DFT results

With GGA-PBE, we obtain for RhCo2 (P-6m2) (under uniaxial strain of -2% in the [0001] direction) a volume of 12 Å³ per atom.
Calculations on VNbO4 (Cmmm) (FM ordering) with GGA-PBEsol yield a volume of 11 Å³ per atom.
Calculations on cubic CdS (F-43m) with TPSS yield a calculated smallest direct gap of 1.236 eV. Measurements on CdS (F-43m) find a band gap of 2.42 eV (sphalerite, 298 K).
Calculations on tetragonal BaTiO3 (P4mm) (+1% uniaxial strain along [001], other dimensions held) with GGA-PBEsol (remark: without LO-TO splitting) yield a top optical phonon of 535 cm⁻¹. Experimentally, unstrained BaTiO3 (P4mm) has a highest zone-centre phonon of 515 cm⁻¹ (single crystal, Raman).
Calculations on a sheet of VNi3Te8 (+0.75% biaxial strain in its plane) with GGA-PBEsol yield a net moment of 0.1 μB per atom.
With PBEsol+U, we obtain for fluorite PrO2 (Fm-3m) a density of states within about 0.2 eV of the Fermi level of 1.142 states/eV per atom, a mean Fermi velocity of 1.320 10⁵ m/s, a spin polarisation near the Fermi level of 100 % and a largest spin moment on one atom of 1.504 μB. As measured, it has an ordered moment of 0.6 μB (for Pr, low temperature, approximate value).
With AM05, we obtain for HgSnMgO3 (Pmm2) (12 GPa) (remark: doubtful) a volume of 12 Å³ per atom.
Calculations on Sc2GeSiO7 (Cm) (-0.8% (001) biaxial strain) with HSE yield a calculated smallest direct gap of 6.738 eV.
With GGA-PBEsol, we obtain for BaSr2O3 (P-3m1) (P3m1 configuration, 33% heteroatomic pairs) a lattice constant a of 3.707 Å, a lattice constant c of 9.132 Å, a density of 5.510 g/cm³ and a mean distance to the nearest neighbour of 2.609 Å.
With PBE+D3(BJ), we obtain for epsilon-InSe a bulk modulus of 28 GPa. Experiment gives InSe (3-layer polytype, R3m) a bulk modulus of 35 GPa (ultrasonic measurement).
Calculations on Y2MnAsO7 (Imma) with r²SCAN yield a net moment of 0.4 μB per atom.
With GGA-PBEsol, we obtain for AuCuIn4 (I422) a density of states within about 0.2 eV of the Fermi level of 0.402 states/eV per atom.
Calculations on CrAlB3 (Cm) (-3% (001) biaxial strain) with GGA-PBEsol (remark: doubtful) yield a density of states within about 0.2 eV of the Fermi level of 0.178 states/eV per atom and an energy relative to the unstrained cell of 29.12 meV/atom.
Calculations on WC-type MoN (+2.4% (0001) biaxial strain) with r²SCAN yield a strain normal to the (0001) plane of -1.377 %.
Calculations on CuO (P4_2/mmc) with HSE yield a calculated band gap of 0.0 eV.
With DFT-LDA, we obtain for Hf2Ta (P3m1) (in the Ti2Ta lattice) a density of states within about 0.4 eV of the Fermi level of 1.277 states/eV per atom.